First-principles data

compound	symmetry	case	method	remark	result	experiment
Cu2CdSnS2Se2	Fmm2, no. 42	same cell size and shape as Cu2CdGeS2Se2	optB86b-vdW	doubtful: the gap is so narrow that the bands may be crossed or inverted	calculated smallest direct gap 0.134 eV	-
YVO4	I41/amd	+1.5% uniaxial strain along [001], other dimensions held	HSE	-	calculated smallest direct gap 4.386 eV	unstrained YVO4 (zircon, I41/amd): band gap = 3.8 eV (single crystal, optical absorption and reflectance)
TaAlW6	P4/mmm, no. 123	-	GGA-PBEsol	-	bulk modulus 273 GPa	-
Sc3O	R-3c, no. 167	-	MS1	doubtful: it includes the strain energy of another functional's geometry	formation energy -1.5 eV per atom	-
Ca2ScAgO4	P4/mmm	-	MACE-MPA-0+D3(BJ) (machine-learned potential)	-	formation energy -2.6 eV per atom	-
TiNi3Li2	P4/mmm, no. 123	same cell size and shape as TiNi3Zn2	r2SCAN+SOC	-	density of states within about 0.2 eV of the Fermi level 0.693 states/eV per atom	-
TiTe2	P63mc, no. 186	+3% biaxial strain parallel to (0001)	r2SCAN+D3(BJ)	-	strain normal to the (0001) plane -2.251 %	-
α-TiAu	-	+0.8% strain applied along the [001] axis	rev-vdW-DF2	-	density of states within about 0.2 eV of the Fermi level 0.530 states/eV per atom; mean Fermi velocity 4.258 10⁵ m/s; energy relative to the unstrained cell 0.382 meV/atom; uniaxial stress, positive in tension 0.922 GPa	-
Li4CdN2	R-3m	-	DD-r2SCANH	-	calculated band gap 1.9 eV	-
K2MgH3F	Immm, no. 71	-	r²SCAN	-	volume 16 Å³ per atom	-
InPO4	Cmmm, no. 65	+1.8% shear, axes [010] and [100]	HSE	without LO-TO splitting	highest zone-center phonon 898 cm⁻¹	-
RbSrCO3F	P-6m2	-	GGA-PBEsol	without LO-TO splitting	highest zone-center phonon 1433 cm⁻¹	-